Simulation summary

Task: estimate the LDA result for Ba2FeO3 (space group Immm).
Answer: mean density of states in a window of roughly ±0.2 eV centred on EF 0.491 states/eV per atom, degree of spin polarisation around EF -75.34 % and maximum site-projected spin moment 2.370 μB

Task: estimate the r2SCAN result for ZrTiNi2Ge4 (space group P4mm) (at a pressure of 5 GPa).
Answer: mean density of states in a window of roughly ±0.2 eV centred on EF 0.646 states/eV per atom

Q: What does r²SCAN-L give for As3P (space group P-1) (remark: doubtful: the gap is so narrow that the bands may be crossed or inverted)?
A: The theoretical minimum direct band gap is 0.093 eV.

Task: estimate the LDA result for InGeTe (space group R-3m) (remark: doubtful: it includes the strain energy of another functional's geometry).
Answer: heat of formation -0.15 eV per atom

Q: What does HSE06 give for BaPbGe2O6 (space group Fm-3m)?
A: The cell volume per atom is 11.6 Å3/atom.

Q: What does HSE06 give for Li2CaTiO4 (space group I-42m)?
A: The heat of formation is -2.84 eV per atom.

Q: What does PBEsol give for Mg3Cd4S5Se2 (space group R3m) (remark: without LO-TO splitting)?
A: The ω_max(Γ) is 375 cm-1.

Task: estimate the rVV10 result for Nb2VWAl2 (space group C2/m).
Answer: mean density of states in a window of roughly ±0.4 eV centred on EF 0.782 states/eV per atom

Q: What does r2SCAN give for Rb2MgGeTe4 (space group I-42m) (remark: doubtful)?
A: The static dielectric constant κ is 8.5.

Task: estimate the r2SCAN result for InGa2Al3P6 (space group P3m1).
Answer: heat of formation -0.58 eV per atom

Q: What does SevenNet-l3i5 (machine-learned potential) give for Sr2CaInN3 (space group P4/mmm)?
A: The bulk modulus B0 is 56 GPa.

Q: What does Stillinger-Weber (force field) give for Cd5SSe3Te (space group R3m) (uniaxial strain ∥ [11-20]: +1.2%)?
A: The energy difference ΔE with respect to the unstrained lattice is 0.913 meV/atom and the uniaxial tensile stress (negative in compression) is 0.869 GPa.

Task: estimate the PET-MAD-S 1.6 (machine-learned potential) result for CaAuMgSi2 (space group I-4m2).
Answer: bulk modulus B0 75 GPa

In the lab, unstrained NiGe (Pnma) shows a volume of 13.40 Å³/atom (diffraction).
Q: What does HSE06 give for orthorhombic NiGe (space group Pnma) (+3% uniaxial strain along [010])?
A: The cell volume per atom is 13.3 Å3/atom.

Task: estimate the SevenNet-l3i5 (machine-learned potential) result for BaCaCdO3 (space group Cmcm).
Answer: wavenumber of the lowest-lying optical phonon at the Brillouin zone centre (negative if imaginary) -36.97 cm-1

Task: estimate the WC result for ScInAl2N4 (space group P2/m).
Answer: heat of formation -1.03 eV per atom

Measurements on unstrained SrRuO3 (Pnma) find a volume of 12.08 Å³/atom (diffraction).
Q: What does r2SCAN give for SrRuO3 (space group I4/mcm) (+1% biaxial strain in the (110) plane)?
A: The cell volume per atom is 12.3 Å3/atom.

Q: What does HSE06 give for InAl4As2Sb3 (space group Cm)?
A: The unit-cell parameter a is 14.12 Å, the length of lattice vector b is 4.273 Å, the cell length c is 10.48 Å, the ρ_calc is 4.450 g/cm^3, the ⟨dNN⟩ is 2.567 Å and the interaxial angle β in the conventional cell is 119.4 °.

Q: What does PBEsol give for NaLi2LaBi2 (space group P-3m1)?
A: The wavenumber of the lowest-lying optical phonon at the Brillouin zone centre (negative if imaginary) is 66.93 cm-1, the average lattice thermal conductivity at 300 K is 3.218 W/mK, the in-plane (⊥ c) lattice thermal conductivity at 300 K is 3.672 W/mK, the phonon thermal conductivity along the c-axis at 300 K is 2.311 W/mK and the mean phonon thermal conductivity κph at 300 K, excluding phonon-isotope scattering is 3.238 W/mK.

Task: estimate the HSE06 result for Ba2AuBi (space group Fm-3m).
Answer: theoretical minimum direct band gap 1.186 eV

Q: What does r2SCAN give for MgHgTe2 (space group I-42d) (at a pressure of 2 GPa)?
A: The wavenumber of the lowest-lying optical phonon at the Brillouin zone centre (negative if imaginary) is 20.46 cm-1, the direction-averaged optical dielectric constant is 7.566 and the n∞ (orientational average) is 2.751.

Q: What does r2SCAN give for InGa2Al3As6 (space group Pmm2)?
A: The wavenumber of the lowest-lying optical phonon at the Brillouin zone centre (negative if imaginary) is 54.46 cm-1, the average lattice thermal conductivity at 300 K is 22.34 W/mK and the mean phonon thermal conductivity κph at 300 K, excluding phonon-isotope scattering is 22.50 W/mK.

Q: What does PBEsol give for SnSi7 (space group Cm) (+0.8% biaxial strain in the (001) plane)?
A: The theoretical bandgap energy is 0.17 eV.

Task: estimate the LDA result for GaAlN2 (space group P3m1) (at a pressure of 12 GPa).
Answer: hole effective mass mh* harmonically averaged over directions 0.772 m_e